| Compound | Symmetry | expt. | Theory | Remark | Highest zone-center phonon [cm-1] |
|---|---|---|---|---|---|
| Ba2Sn3O8 | C2/m, #12 | - | PBE0 | without LO-TO splitting | 630 |
| Na2ZnGeO4 | Pc, #7 | - | r2SCAN | without LO-TO splitting | 776 |
| La4Ce7O20 | P-1 | - | r2SCAN | without LO-TO splitting | 588 |
| Sr5W3O14 | Cc, #9 | - | HSE06 | without LO-TO splitting | 977 |
| SrZn2O3 | Cmc21, #36 | - | r2SCAN | without LO-TO splitting | 567 |
| zinc blende BeO | - | BeO (bromellite, P63mc): highest zone-centre phonon 1097 cm⁻¹ (Raman) | r2SCAN | without LO-TO splitting | 722 |
| Rb3Nb(O2)4 | I-42m, #121 | highest zone-centre phonon 838 cm⁻¹ (powder, Raman) | r²SCANh | without LO-TO splitting | 941 |
| Mn2VO5 | C2/c, #15 | - | r²SCAN+U | without LO-TO splitting | 882 |